Simulation summary

Within DFT-r2SCAN, the point defect Cu_Pd in orthorhombic K₂PdS₂ (Immm, No. 71) (substituted fraction x = 1/7) is found to have a calculated largest E_g near the Fermi energy of 0.669 eV and a calculated ε(lowest unoccupied) − ε(highest occupied) of 0.669 eV.

rhombohedral Na₂ScAgCl₆ (R3, No. 146) was studied in r2SCAN+D3(BJ)-ATM, where its calculated largest E_g near the Fermi energy equals 3.358 eV and its calculated ε(lowest unoccupied) − ε(highest occupied) equals 3.358 eV.

tetragonal Cs₃ReO₄ (I4̄2m, No. 121) was studied in DFT-HSE06, where its calculated largest E_g near the Fermi energy equals 3.147 eV and its calculated ε(lowest unoccupied) − ε(highest occupied) equals 3.147 eV.

Within DFT-HSE06, a neutral O vacancy (site 3 of 5) in BaUSi2O8 (Cmcm) (24-atom cell) is found to have a calculated largest E_g near the Fermi energy of 2.106 eV, a calculated ε(lowest unoccupied) − ε(highest occupied) of 0.959 eV and a total spin magnetic moment of the cell of 2 μ_B.

triclinic BiInTe₃ (P1̄, No. 2) was studied in HSE06+D3(BJ), where its calculated largest E_g near the Fermi energy equals 0.779 eV and its calculated ε(lowest unoccupied) − ε(highest occupied) equals 0.779 eV.

Within DFT-HSE06, the point defect As_S (site 2 of 3) in orthorhombic NaAlP₂S₆ (Fdd2, No. 43) (substituted fraction x = 1/24) is found to have a calculated largest E_g near the Fermi energy of 1.703 eV, a calculated ε(lowest unoccupied) − ε(highest occupied) of 1.703 eV, a total spin magnetic moment of the cell of 1 μ_B and a maximum site-projected spin moment of 0.368 μ_B.

The neutral point defect Hᵢ in trigonal TlMnSbI₆ (P312, No. 149) (27-atom simulation cell) was studied in r2SCAN+rVV10, where its calculated largest E_g near the Fermi energy equals 1.718 eV and its calculated ε(lowest unoccupied) − ε(highest occupied) equals 1.718 eV.

Within DFT-HSE06, the neutral point defect V_Te (site 2 of 3) in tetragonal Cd₂HgTe₃ (P4̄m2, No. 115) (24-atom simulation cell) is found to have a calculated largest E_g near the Fermi energy of 1.489 eV and a calculated ε(lowest unoccupied) − ε(highest occupied) of 1.489 eV.

The point defect Li_Al in B1 AlN (substituted fraction x = 1/27) was studied in SCAN, where its calculated largest E_g near the Fermi energy equals 5.611 eV and its calculated ε(lowest unoccupied) − ε(highest occupied) equals 0.000 eV. Experiment gives undoped AlN (adamantine, P63mc) a band gap of 6.2 eV (300 K).

Within Hartree-Fock, a neutral Sb-on-Al antisite (site 4 of 6) in GaAl6As6Sb (R3m) (42-atom cell) is found to have a calculated largest E_g near the Fermi energy of 4.463 eV and a calculated ε(lowest unoccupied) − ε(highest occupied) of 4.463 eV.

F substituting for O (4-fold site) in LaSbO4 (C2/c) (1 in 16) was studied in DFT-PBEsol, where its calculated largest E_g near the Fermi energy equals 1.316 eV and its calculated ε(lowest unoccupied) − ε(highest occupied) equals 0.000 eV.

Within DFT-r2SCAN, the point defect Br_S in molybdenite (MoS₂) (P6₃/mmc, No. 194) (substituted fraction x = 1/16) is found to have a calculated largest E_g near the Fermi energy of 0.621 eV and a calculated ε(lowest unoccupied) − ε(highest occupied) of 0.000 eV.

The point defect Ta_Cu in chalcopyrite CuBSe₂ (I4̄2d, No. 122) (substituted fraction x = 1/8) was studied in DFT-HSE06, where its calculated largest E_g near the Fermi energy equals 1.107 eV and its calculated ε(lowest unoccupied) − ε(highest occupied) equals 0.658 eV.

V substituting for Cu in CuBC4N4 (P-43m) (1 in 4) was studied in HSE12s (remark: doubtful: the run may have ended in a false, metastable or unconverged electronic or spin state), where its calculated largest E_g near the Fermi energy equals 2.093 eV.

The point defect Pt_Cu in hexagonal AuCuGa₂O₄ (P6̄m2, No. 187) (substituted fraction x = 1/4) was studied in DFT-HSE06, where its calculated largest E_g near the Fermi energy equals 0.383 eV, its calculated ε(lowest unoccupied) − ε(highest occupied) equals 0.353 eV, its total spin magnetic moment of the cell equals 1 μ_B and its maximum site-projected spin moment equals 0.278 μ_B.

The neutral point defect v_Ca in monoclinic Ca₂VO₃ (C2/m, No. 12) (48-atom simulation cell) was studied in DFT-r2SCAN, where its calculated largest E_g near the Fermi energy equals 1.532 eV and its calculated ε(lowest unoccupied) − ε(highest occupied) equals 0.000 eV.

Within DFT-HSE06, Cd substituting for Bi (site 2 of 2) in Ge2Bi2Te5 (R3m) (1 in 8) is found to have a calculated largest E_g near the Fermi energy of 0.625 eV and a calculated ε(lowest unoccupied) − ε(highest occupied) of 0.000 eV.

rhombohedral LiSr₃TaO₆ (R3̄c, No. 167) was studied in DD-RSH-CAM, where its calculated largest E_g near the Fermi energy equals 7.004 eV and its calculated ε(lowest unoccupied) − ε(highest occupied) equals 7.004 eV.

Within DFT-HSE06, Cs2UO2Cl4 (C2/m) is found to have a calculated largest E_g near the Fermi energy of 4.261 eV and a calculated ε(lowest unoccupied) − ε(highest occupied) of 4.261 eV.

Within DFT-HSE06, Mg2Cd3ZnTe6 (Cm) is found to have a calculated largest E_g near the Fermi energy of 2.059 eV and a calculated ε(lowest unoccupied) − ε(highest occupied) of 2.059 eV.

The point defect As_Sb (site 4 of 5) in orthorhombic Ga₃Al₃PSb₅ (Pmm2, No. 25) (substituted fraction x = 1/10) was studied in r2SCAN0, where its calculated largest E_g near the Fermi energy equals 1.806 eV and its calculated ε(lowest unoccupied) − ε(highest occupied) equals 1.806 eV.

Within DFT-HSE06, the point defect Te_Ni in cubic Ni₂SiO₄ (Fd3̄m, No. 227) (substituted fraction x = 1/8) is found to have a calculated largest E_g near the Fermi energy of 2.074 eV, a calculated ε(lowest unoccupied) − ε(highest occupied) of 2.074 eV, a total spin magnetic moment of the cell of 14 μ_B and a maximum site-projected spin moment of 1.746 μ_B.

A neutral Zr vacancy in SrZrO3 (C2/m) (40-atom cell) was studied in DSH (remark: doubtful), where its calculated largest E_g near the Fermi energy equals 2.424 eV.

Within DFT (LDA), Pd substituting for S in SO3 (P21/c) (1 in 8) is found to have a calculated largest E_g near the Fermi energy of 2.222 eV and a calculated ε(lowest unoccupied) − ε(highest occupied) of 0.028 eV.

The point defect La_Ba (site 2 of 2) in monoclinic Ba₂SiTe₄ (P2₁/m, No. 11) (substituted fraction x = 1/8) was studied in DFT-HSE06 (remark: doubtful: this method may have relaxed the cell to another structure than the given one), where its calculated largest E_g near the Fermi energy equals 1.185 eV.

Within DFT-PBEsol, the neutral point defect V_Cl in cubic Cs₂LiTlCl₆ (Fm3̄m, No. 225) (30-atom simulation cell) (remark: doubtful: the moment doesn't fit the electron count, so bands are partly filled on this k-mesh) is found to have a calculated largest E_g near the Fermi energy of 2.029 eV and a calculated ε(lowest unoccupied) − ε(highest occupied) of 0.000 eV.

The neutral point defect V_In (site 2 of 2) in monoclinic InAl₂Sb₃ (Pm, No. 6) (24-atom simulation cell) was studied in DFT-PBEsol, where its calculated largest E_g near the Fermi energy equals 0.572 eV and its calculated ε(lowest unoccupied) − ε(highest occupied) equals 0.000 eV.

huntite-type TmAl₃B₄O₁₂ was studied in r2SCAN+SOC, where its calculated largest E_g near the Fermi energy equals 4.914 eV and its calculated ε(lowest unoccupied) − ε(highest occupied) equals 0.944 eV.

Within DFT-HSE06, the point defect Ge_Nb in wolframite-type ScNbO₄ (P2/c, No. 13) (substituted fraction x = 1/8) is found to have a calculated largest E_g near the Fermi energy of 3.873 eV, a calculated ε(lowest unoccupied) − ε(highest occupied) of 0.568 eV, a total spin magnetic moment of the cell of 1 μ_B and a maximum site-projected spin moment of 0.390 μ_B. In the lab, undoped ScNbO4 (monoclinic wolframite-type, P2/c) shows a band gap of 4.8 eV (powder, UV-vis diffuse reflectance).

S substituting for Te (site 1 of 3) in HgZn3Te4 (Pmn21) (1 in 16) was studied in DSH, where its calculated largest E_g near the Fermi energy equals 1.831 eV and its calculated ε(lowest unoccupied) − ε(highest occupied) equals 1.831 eV.

The neutral point defect Seᵢ in monoclinic Ba₃SSe₂ (C2/c, No. 15) (36-atom simulation cell) was studied in MS0, where its calculated largest E_g near the Fermi energy equals 2.480 eV and its calculated ε(lowest unoccupied) − ε(highest occupied) equals 2.480 eV.

Within PBE0, N substituting for O in BeCdO2 (I-42d) (5% N) is found to have a calculated largest E_g near the Fermi energy of 2.778 eV, a calculated ε(lowest unoccupied) − ε(highest occupied) of 2.778 eV, a total spin magnetic moment of the cell of 1 μ_B and a maximum site-projected spin moment of 0.556 μ_B.